RPBE predicts that trigonal strontium silicide (SrSi₂) [P3̄m1, #164] (at the lattice parameters of CaSi₂) has a calculated E_g of 0.00 eV. Experiment gives unstrained SrSi2 (P4132) a band gap of 0.04 eV (infrared optical conductivity). DFT (PBE) predicts that trigonal silver lead oxide (Ag₅Pb₂O₆) [P3̄1m, #162] (under biaxial strain of -0.5% in the (112̄0) plane) has an average DOS within approximately ±0.4 eV of the Fermi level of 0.115 states/eV per atom, an elastic strain energy of 0.369 meV per atom and an avg. in-plane stress (+ = tension) of -0.641 GPa. revTPSS gives rhombohedral hafnium cobalt nickel silicide (Hf₂CoNiSi₂) [R3m, #160] (uniaxial strain ∥ [0001]: +1%, transverse dimensions constant) an average DOS within approximately ±0.2 eV of the Fermi level of 1.039 states/eV per atom, a DOS spin polarization near E_F of -36.47 % and a largest on-site spin moment of 0.474 μ_B. PW91 gives CoCuGe2 [Pmn21] (+0.5% biaxial strain in the (100) plane) an average DOS within approximately ±0.2 eV of the Fermi level of 0.394 states/eV per atom. HSE06+D3(BJ) predicts that trigonal scandium aluminum nitride (ScAlN₂) [P3m1, #156] has a calculated E_g (direct) of 4.421 eV. PET-OMat-S (machine-learned potential) predicts that Co2RuSi6 [P-3m1] (remark: without LO-TO splitting) has a highest-frequency Γ mode without LO–TO splitting of 356 cm^-1. PET-MAD-S 1.6 (machine-learned potential) predicts that LaNi2P2 [I4/mmm] (+1% uniaxial strain along [110]) (remark: doubtful: it relaxed to a cell whose proportions differ from the given one's by over 8%) has an elastic strain energy of 0.643 meV per atom and a uniaxial stress σ (positive in tension) of 1.348 GPa. MACE-MPA-0 (machine-learned potential) predicts that GaB5P6 [Cm] (remark: without LO-TO splitting) has a highest-frequency Γ mode without LO–TO splitting of 570 cm^-1. PW91 predicts that tetragonal sodium lithium fluoride (Na₂Li₃F₅) [I4/mmm, #139] (under biaxial strain of +3% in the (001) plane) has a CBM effective mass of 0.79 m_0. DFT-LDA predicts that monoclinic ZrSi₃O₈ [P2/m, #10] has a mean distance d_avg of the 6 nearest atoms from the Si site of 1.802 Å. r2SCAN meta-GGA predicts that alpha-Zr [P6₃/mmc, #194] (uniaxially strained by +2% along [112̄0]) has a calculated E_g of 0.00 eV. In experiments on unstrained Zr (P63/mmc), the band gap is 0 eV (a metal, no gap). vdW-DF2 gives orthorhombic niobium titanium silicide (NbTiSi₄) [F222, #22] (P = 2.5 GPa) an average DOS within approximately ±0.2 eV of the Fermi level of 0.284 states/eV per atom. DFT (PBE) gives triclinic Li₃GaAs₂Mo₂O₁₄ [P1̄, #2] (remark: doubtful) a directionally averaged hole effective mass (harmonic mean) of 3.322 m_0. DFT-LDA predicts that a 2D sheet of molybdenum sulfide (MoS₂) has a ΔE_f of -1.06 eV/atom. PBE0@PBE gives trigonal Ga₃P₂As [P3m1, #156] a calculated E_g of 2.72 eV. DFT (PBE) predicts that trigonal intermetallic PtPd₂ [P3̄m1, #164] has an atomic volume of 15.4 Å³/atom. CHGNet 0.3.0 (machine-learned potential) gives trigonal AlGaAsSb [P3m1, #156] (P = 0.5 GPa) an atomic volume of 26.1 Å³/atom. rigid-ion Morse (force field) gives tetragonal TiSrO₃ [I4/mcm, #140] (under biaxial strain of -0.75% in the (001) plane) (remark: doubtful: this method may have relaxed the cell to another structure than the given one; without LO-TO splitting) a highest-frequency Γ mode without LO–TO splitting of 703 cm^-1. As measured, unstrained TiSrO3 (cubic perovskite, Pm-3m) has a highest zone-centre phonon of 546 cm⁻¹ (earlier experimental reports). PET-OMat-S (machine-learned potential) gives tetragonal intermetallic NiCoIrAl₃ [P4mm, #99] an atomic volume of 12.5 Å³/atom. GFN1-xTB (tight binding) gives rhombohedral gallium aluminum arsenide (Ga₄Al₃As₇) [R3m, #160] (ordered, space group R3m, 14% unlike pairs) a K_0 of 60 GPa. r2SCAN+D3(BJ)-ATM gives hexagonal tungsten oxide (WO₂) [P6₃/mmc, #194] an atomic volume of 11.5 Å³/atom. As measured, WO2 (P21/c) has a volume of 11.09 Å³/atom (diffraction). EAM (force field) predicts that MoNi2Al [Fm-3m] has a polycrystalline longitudinal elastic wave velocity v_l of 5.014 km/s, a polycrystalline transverse sound velocity of 2.395 km/s and a Debye temperature from elastic wave velocities of 334.3 K. DFT (PBEsol) predicts that orthorhombic Sn₂SiGeO₈ [Pmmn, #59] has an atomic volume of 10.4 Å³/atom. DFT (PBEsol) gives trigonal indium gallium antimonide (InGa₂Sb₃) [P3m1, #156] (P = 1.5 GPa) an atomic volume of 29.7 Å³/atom. DFT (PBE) predicts that a sheet of In2Te3 (+1.5% biaxial strain in its plane) has a work function of 5.47 eV. PBE+U gives monoclinic cesium manganese oxide (Cs₂Mn₃O₄) [C2/c, #15] a net magnetic moment μ of 0.00 μB per atom. r2SCAN meta-GGA predicts that Pb3HfTi2O9 [Pm] (remark: doubtful: it includes the strain energy of another functional's geometry) has a ΔE_f of -2.66 eV/atom. r2SCAN meta-GGA predicts that monoclinic magnesium cadmium cobalt oxide (MgCdCo₂O₄) [Pm, #6] (remark: not the ground state) has a volumetric mass density of 5.151 g cm⁻³, a mean NN distance of 1.990 Å, a unit cell dimension a of 5.331 Å, a b-axis length of 3.317 Å, a c lattice constant of 5.809 Å and a β angle of the conventional unit cell of 90.27 deg. DFT (PBEsol) gives orthorhombic indium gallium aluminum arsenide (InGaAl₄As₆) [C222, #21] (under biaxial strain of -1.2% in the (001) plane) an atomic volume of 23.4 Å³/atom. r2SCAN meta-GGA gives fcc Ag a Fermi velocity averaged over the Fermi surface of 14.65 10⁵ m/s, a Hill-averaged shear modulus G_H of 30.47 GPa, a Young's modulus (Voigt–Reuss–Hill average) of 83.34 GPa, a single-crystal elastic constant C11 of 126.5 GPa, a single-crystal elastic constant C12 of 94.12 GPa and a single-crystal elastic constant C44 of 46.48 GPa. Experiment gives it a shear modulus of 29 GPa (polycrystal, cast block, average over directions, torsion), a Young's modulus of 75 GPa (fcc), a C11 of 124 GPa (fcc, 298 K), a C12 of 93.67 GPa (fcc, single crystal, 300 K) and a C44 of 46.12 GPa (300 K, adiabatic). PBE+D3(BJ) gives trigonal Ga₂In₂SSe₃ [P3m1, #156] a unit cell dimension a of 3.847 Å, a c lattice constant of 16.26 Å, a volumetric mass density of 5.086 g cm⁻³ and a mean NN distance of 2.542 Å. SCAN gives monoclinic TiZr₃O₆Se₂ [Pm, #6] (P = 12 GPa) a directionally averaged hole effective mass (harmonic mean) of 0.566 m_0.